Calculated properties

Compound & Symmetry & System & expt. & Method & Remark & Calculated band-gap energy [eV] \\
\hline
KO$_3$Br & R3m & - & - & PBE0@PBE & - & 6.29 \\
TlBi & Pm$\bar{3}$m & P = 1 GPa & - & PBEsol & - & 0.00 \\
ScYAl$_2$O$_6$ & P4/mmm & - & - & TPSS & - & 2.02 \\
rutile TiO$_2$ & P4$_2$/mnm & - & band gap = 3.0 eV (rutile, bulk) & PW91 & - & 1.79 \\
YAl$_3$O$_6$ & C2/m & - & - & LDA & - & 4.51 \\
ordered Mg$_{0.75}$Hg$_{0.25}$O & P2/m & - & - & LDA & - & 0.00 \\
MoO$_2$ & - & atomically thin sheet, biaxially strained in plane by +1% & - & HSE06 & - & 1.33 \\
La$_2$VMoN$_4$ & P$\bar{6}$m2 & +2% (0001) biaxial strain & - & PBEsol & - & 0.00 \\
ordered InP$_{0.4}$As$_{0.4}$Sb$_{0.2}$ & I$\bar{4}$m2 & - & - & PBEsol0 & - & 0.97 \\
ordered InSe$_{0.75}$S$_{0.25}$ & P$\bar{3}$m1 & P$\bar{3}$m1 configuration, 17% heteroatomic pairs & - & LDA & - & 0.26 \\
LaYGeI$_2$ & R3m & - & - & HSE06 & - & 0.64 \\
Tl$_6$AsSbO$_6$ & Cm & - & - & r²SCAN & - & 1.54 \\
alpha-SnS & Pnma & - & band gap = 1.08 eV (orthorhombic, single crystal, 300 K, indirect, optical absorption) & LDA (VWN) & doubtful: the k-points may have missed a band edge, or a crossing of bands & 0.85 \\
2H-Si$_{0.5}$Ge$_{0.5}$ & - & -0.8% (0001) biaxial strain & Si0.5Ge0.5 (alloy, amorphous): optical gap = 1.45 eV (film, hydrogenated a-Si,Ge:H, about 50 at.% Ge, glow discharge, Tauc plot) & PBEsol & - & 0.35 \\
ZrFe6Ge6 & P6/mmm & no spin & - & PBEsol & - & 0.00 \\
ordered In$_{0.5}$Ga$_{0.5}$AlO$_3$ & R3 & -1.2% (0001) biaxial strain & - & GW (G0W0@PBE) & - & 5.18 \\
Ni$_3$Pd & Pmmn & - & - & PBE & - & 0.00 \\
LuRu$_3$B$_2$ & P6/mmm & +3% (0001) biaxial strain & unstrained LuRu3B2 (P6/mmm): band gap = 0 eV (a metal, no gap) & r²SCAN & - & 0.00 \\
CdZn$_2$S$_3$ & R3 & - & - & GLLB-SC & - & 2.88 \\
In$_5$Sb$_4$Bi & R3m & +2.4% (0001) biaxial strain & - & PBE+D3(BJ) & doubtful: so small a gap may close between the k-points & 0.06 \\
Mo2SSeTe2 & P3m1 & -1% biaxial strain in the (0001) plane & - & PBE0 & doubtful & 1.12 \\
GaAl$_2$BN$_4$ & Cm & - & - & LDA & - & 2.94 \\
Hg$_3$Sb$_2$P$_4$ & P$\bar{4}$3m & - & - & r²SCAN & - & 0.00 \\
HfSn$_3$O$_8$ & Pm & +1.6% axial strain in the [100] direction & - & PBE & - & 2.21 \\
ordered Ba$_{0.5}$Sr$_{0.5}$HfO$_3$ & Fm$\bar{3}$m & - & - & optB88-vdW & - & 3.61 \\
Pb$_3$C$_2$Ge & P3m1 & P = 1 GPa & - & PBEsol+SOC & - & 0.00 \\
Fe7Ir & P-6m2 & at 4 GPa & - & LDA+SOC & - & 0.00 \\
Ga4AsSb3 & Cmmm & - & GaAs0.25Sb0.75 (alloy, F-43m): band gap = 0.68 eV (polycrystal, 300 K, optical) & LDA & - & 0.00 \\
TiCuAl4 & Amm2 & +0.5% biaxial strain in the (001) plane & - & PBE & - & 0.00 \\
ordered Sn$_{0.5}$Ge$_{0.5}$O$_2$ & F$\bar{4}$3m & - & - & WC & - & 1.75 \\
ZnO & - & sheet & - & HSE06 & - & 2.24 \\
SC16 GaAs & - & P = 1 GPa & GaAs (zincblende, F-43m) at ambient pressure: band gap = 1.42 eV (300 K, spectroscopic ellipsometry) & revPBE & - & 0.00 \\